DFT results

magnesium metagermanate (#194) | DD-RSH-CAM with spin-orbit coupling | calculated band gap 5.32 eV [experimental value: MgGeO3 (Pbca): optical gap 5.68 eV (polycrystal, 295 K, diffuse reflectance)]
K16LiCaV8Mn6H48 (Fm-3m) | r2SCAN+rVV10 | largest atomic moment 3.52 μB | magnetisation 0.49 T | size of the spin polarisation at Fermi level 100 % | lead of parallel spins over the best other order -33 meV per magnetic atom
AuGaSiO5 (P21/c) | r²SCAN | net moment 0.00 μB per atom
CuCrTiO4 (#12) | r2SCAN+U | largest atomic moment 2.44 μB | magnetisation 0.00 T | lead of parallel spins over the best other order -13 meV per magnetic atom
Sr4Sb2Te (I-42d) | r2SCAN+rVV10 | net moment 0.00 μB per atom
SmAgUO5 (R3m) | r²SCAN (remark: 4f moments left out) | net moment 0.00 μB per atom
cupric oxide (#66) | HSE | mean altermagnetic splitting in HSE06 0.198 eV
MnCo3Al4 (P4/mmm) | r²SCAN | energy of formation -0.45 eV per atom
cubic barium bismuthate (#225), (110)-oriented surface | r²SCAN | surface energy 0.58 J/m²
gallium (#63), no spin | r²SCAN | density 5.78 g/cm³ | cohesive energy 2.83 eV/atom | states at Fermi level 0.157 per eV per atom [experimental value: Ga (Cmce): density 5.904 g/cm³ (near STP), cohesive energy 2.86 eV per atom (heat of atomization)]
chalcopyrite BeSiAs2, (116)-oriented surface | r²SCAN | surface energy 1.14 J/m²
YFeB (#129) | r²SCAN | shear modulus 32 GPa | Young's modulus 86 GPa